DFT results

With r²SCAN+U, we obtain for potassium iron plutonium oxide (K2FePu3O12) (C2/m) a spontaneous magnetization of 0.41 T. Calculations on YCo4As2 (P42/mnm) with DFT (r2SCAN) yield a spontaneous magnetization of 0.71 T and a P(E_F) of -42 %. Calculations on NaCr(SO4)2 (P-3) with r²SCAN+U yield a spontaneous magnetization of 0.24 T. With r²SCAN+rVV10, we obtain for niobium sulfide (Nb5S8) (P312) a spontaneous magnetization of 0.018 T and a P(E_F) of 27 %. Calculations on Ti5Co4Ag (P4/mmm) with DFT (r2SCAN) yield a spontaneous magnetization of 0.39 T and a P(E_F) of 62 %. As measured, MnFeCoAl (F-43m) has a saturation moment per atom of 0.775 μB (5 K, SQUID magnetometry). Calculations on MnFeCoAl (F-43m) with DFT (r2SCAN) yield a spontaneous magnetization of 0.73 T and a P(E_F) of 90 %. With r²SCAN+U, we obtain for K2Np3O8(TeO3)2 (P-1) a spontaneous magnetization of 0.033 T. With r²SCAN+rVV10, we obtain for barium rhodium arsenide (Ba6Rh2As) (C2/m) a spontaneous magnetization of 0.013 T and a P(E_F) of 16 %.